PbCoZrLi (P4222) / r2SCAN+rVV10 / density of states within about 0.4 eV of the Fermi energy: 0.397 states/eV per atom / degree of spin polarisation around E_F: -8.58 % / maximum local spin moment: 1.303 μ_B / E − E(F-43m ordering): 135.7 meV atom⁻¹
Ga2Sb4N3P3 (P3m1) / optB88-vdW / density of states within about 0.4 eV of the Fermi energy: 0.373 states/eV per atom
NiAl2 (I4/mcm) / MN12-SX / density of states within about 0.4 eV of the Fermi energy: 0.298 states/eV per atom
Cu10AlIn (P-62m) / vdW-DF-cx / density of states within about 0.4 eV of the Fermi energy: 0.280 states/eV per atom
NbMoS4 (Amm2) / GFN1-xTB (tight binding) (remark: doubtful: it relaxed to a cell whose proportions differ from the given one's by over 8%) / density of states within about 0.4 eV of the Fermi energy: 0.471 states/eV per atom
Pb3SnIn2Fe6 (Imm2) / HSE12 (remark: not the ground state) / density of states within about 0.4 eV of the Fermi energy: 0.313 states/eV per atom / degree of spin polarisation around E_F: -14.98 % / maximum local spin moment: 3.068 μ_B
Re6V5Si (Cmmm) / BEEF-vdW / density of states within about 0.4 eV of the Fermi energy: 0.496 states/eV per atom
hcp cobalt metal, moments aligned in the same direction / r2SCAN meta-GGA / density of states within about 0.4 eV of the Fermi energy: 0.842 states/eV per atom / degree of spin polarisation around E_F: -70.18 % / maximum local spin moment: 1.924 μ_B [measured: Co (P63/mmc): ordered moment = 1.71 μB (powder, for Co)]
YRu3AlSn (P63/mmc), +1.2% biaxial strain in the (0001) plane / HSE06 hybrid DFT / density of states within about 0.4 eV of the Fermi energy: 0.628 states/eV per atom
In2Sr3O4Te2 (R-3m), 3 GPa / r2SCAN+D3(BJ) (remark: doubtful: it relaxed to a cell whose proportions differ from the given one's by over 8%) / density of states within about 0.4 eV of the Fermi energy: 0.222 states/eV per atom
Sn4Cu4Pt3NiSc4 (P-43m), biaxial ε_∥ = +3%, (001) plane / WC / density of states within about 0.4 eV of the Fermi energy: 0.361 states/eV per atom
Au6Si2O7 (C2/m) / r2SCAN meta-GGA / density of states within about 0.4 eV of the Fermi energy: 0.110 states/eV per atom
Al2In4N3Sb3 (P3m1) / WC / density of states within about 0.4 eV of the Fermi energy: 0.315 states/eV per atom
NiPdIn2 (Pmmm), P4/mmm order / optB86b-vdW / density of states within about 0.4 eV of the Fermi energy: 0.441 states/eV per atom
PbHf5Se8 (C2/m), biaxial ε_∥ = +1%, (100) plane / rVV10 / density of states within about 0.4 eV of the Fermi energy: 0.509 states/eV per atom / ΔE vs. the undeformed cell: 1.802 meV atom⁻¹ / mean in-plane stress σ_∥ (positive = tensile): 1.128 GPa
NpNi2Si2 (I4/mmm), +1.5% biaxial strain in the (110) plane / mBEEF / density of states within about 0.4 eV of the Fermi energy: 0.924 states/eV per atom / degree of spin polarisation around E_F: -8.04 % / maximum local spin moment: 3.421 μ_B
Zr5BSn3 (P63/mcm) / r2SCAN meta-GGA / density of states within about 0.4 eV of the Fermi energy: 0.549 states/eV per atom
NbMo3Se8 (P-6m2) / MS-PBEl / density of states within about 0.4 eV of the Fermi energy: 0.229 states/eV per atom
Sn2CdSe2Te (Cmc21), with the lattice vectors of PbSn2Se2Te / r2SCAN meta-GGA / density of states within about 0.4 eV of the Fermi energy: 0.177 states/eV per atom
GaW (I41/amd) / DFT (PBEsol) / density of states within about 0.4 eV of the Fermi energy: 0.595 states/eV per atom
NbWZr2S8 (P3m1) / GFN1-xTB (tight binding) / density of states within about 0.4 eV of the Fermi energy: 0.444 states/eV per atom
MnPd4Ag (P-1) / r2SCAN meta-GGA / density of states within about 0.4 eV of the Fermi energy: 0.665 states/eV per atom / maximum local spin moment: 4.319 μ_B
ordered MnGaAl0.5In0.5 (Pmm2), Pmm2 ordered phase, 100% dissimilar pairs / DFT (PBEsol) / density of states within about 0.4 eV of the Fermi energy: 0.573 states/eV per atom / degree of spin polarisation around E_F: -8.58 % / maximum local spin moment: 1.610 μ_B / E − E(Amm2 ordering): 1.337 meV atom⁻¹
La6As3PSe2 (C2/m) / HSE06 hybrid DFT / density of states within about 0.4 eV of the Fermi energy: 0.259 states/eV per atom
Mn2CP2O2 (C2/m) / r2SCAN+rVV10 / density of states within about 0.4 eV of the Fermi energy: 0.317 states/eV per atom / maximum local spin moment: 3.695 μ_B
plumbic oxide (PbO2) (Pnma), +3% [010] uniaxial strain / DFT (PBEsol) (remark: doubtful: the average over energy may be far from the value at the Fermi level itself, and can even change the other way) / density of states within about 0.4 eV of the Fermi energy: 0.562 states/eV per atom
NbCo2 (P63/mmc), -1.5% uniaxial strain along [0001] / HSE06 hybrid DFT / density of states within about 0.4 eV of the Fermi energy: 0.459 states/eV per atom / degree of spin polarisation around E_F: 5.39 % / maximum local spin moment: 2.194 μ_B
RuCo3NiAg3 (P1), P1 order with 40% unlike pairs / HSE06 hybrid DFT / density of states within about 0.4 eV of the Fermi energy: 0.336 states/eV per atom / degree of spin polarisation around E_F: -29.23 % / maximum local spin moment: 2.174 μ_B
W3Te4 (P63/m) / r2SCAN meta-GGA / density of states within about 0.4 eV of the Fermi energy: 0.558 states/eV per atom
Au4Mo (C2/m), biaxial ε_∥ = +2%, (010) plane / r2SCAN+SOC / density of states within about 0.4 eV of the Fermi energy: 0.555 states/eV per atom / maximum local spin moment: 2.187 μ_B / max. abs. orbital moment on a single atom: 0.031 μ_B
BiSnAu2 (P3m1) / BEEF-vdW / density of states within about 0.4 eV of the Fermi energy: 0.439 states/eV per atom
ordered V3Al0.5Ga0.5 (P-4m2), biaxial ε_∥ = -1%, (001) plane / DFT (PBEsol) / density of states within about 0.4 eV of the Fermi energy: 1.447 states/eV per atom / degree of spin polarisation around E_F: -3.26 % / maximum local spin moment: 0.158 μ_B / ΔE vs. the undeformed cell: 0.290 meV atom⁻¹ / mean in-plane stress σ_∥ (positive = tensile): 0.234 GPa